{"formula": "rhombohedral ZnCd₃Te₃Se", "sg": "#160", "xc": "PBEsol", "V/N [Å³ per atom]": 30.7}
{"formula": "MnP-type NiSi", "xc": "PET-OMat-S (machine-learned potential)", "V/N [Å³ per atom]": 12.1, "experiment": "volume = 12.15 Å³/atom (diffraction)"}